First-principles data

## Cs₂LiAl₃F₁₂ (space group No. 166)
DD-RSH-CAM with spin-orbit coupling results
calculated band gap: 13.95 eV

## PbSnS3 (space group Pnma)
HSE06+D3 results
calculated band gap: 1.46 eV
measured: band gap 1.05 eV (orthorhombic)

## Cs₄BaF₆ (space group No. 167)
r2SCAN meta-GGA results
calculated band gap: 6.33 eV

## LiNiMnO₄ (space group No. 74)
HSE06 hybrid DFT results
calculated band gap: 2.14 eV

## 15R-ZnS
HSE06 hybrid DFT results
calculated band gap: 3.43 eV
measured: ZnS (β, F-43m): band gap 3.54 eV (300 K)

## ordered In₁.₇₅Ga₀.₂₅O₃ (space group No. 15)
HSE06 hybrid DFT results
calculated band gap: 2.66 eV

## SrUO₂(SeO₃)₂ (space group No. 2)
HSE06+D3 results
calculated band gap: 3.88 eV

## HfZn₃ (space group No. 194)
r2SCAN+rVV10 results
calculated band gap: 0.00 eV

## Ba3Fe3SbSi2O14 (space group P321)
HSE06 hybrid DFT results
calculated band gap: 4.00 eV

## ZnIn2GeP4 (space group I-42m)
HSE06 hybrid DFT results
calculated band gap: 1.74 eV

## ordered Sc₀.₂₅Ga₀.₇₅N (space group No. 8)
TASK results
calculated band gap: 3.27 eV

## BaY₂S₄ (space group No. 62)
an optimally tuned hybrid with spin-orbit coupling results
calculated band gap: 3.31 eV

## Nd₂CdO₂Se₂ (space group No. 137)
HSE06 hybrid DFT results
remark: 4f levels left out
calculated band gap: 3.02 eV

## Li₂Mg₃Si₂ (space group No. 160)
r2SCANh results
calculated band gap: 0.57 eV

## BaAg₂SnS₄ (space group No. 23)
DD-RSH-CAM with spin-orbit coupling results
calculated band gap: 1.83 eV
measured: band gap 1.77 eV (powder, UV-Vis-NIR diffuse reflectance)

## Sr(NO₃)₂ (space group No. 205)
HSE06 hybrid DFT results
calculated band gap: 5.88 eV